With vdW-DF3-opt2, we obtain for CeB6 (Pm-3m) a longitudinal sound speed of 8.33 km s⁻¹, a v_T of 5.02 km s⁻¹ and a characteristic Debye temperature Θ of 745 K. Experimentally, CeB6 (Pm-3m) has a Debye temperature of 381 K (298 K, from elastic constants). With HSE, we obtain for zircon VLuO4 a calculated minimum direct energy gap of 4.59 eV. When it is measured, the band gap is 3.76 eV (optical absorption). Calculations on Au3Ba4Ge20 (Pm-3n) with PBE+D3 yield an E_f of -0.35 eV atom⁻¹. With HSE, we obtain for vacancy-ordered layered perovskite Bi2Cs3Br9 a length of lattice vector a of 8.150 Å and a length of lattice vector c of 10.031 Å. Experimentally, it has a = 7.967, c = 9.842 Å (layered vacancy-ordered perovskite, 300 K, powder XRD).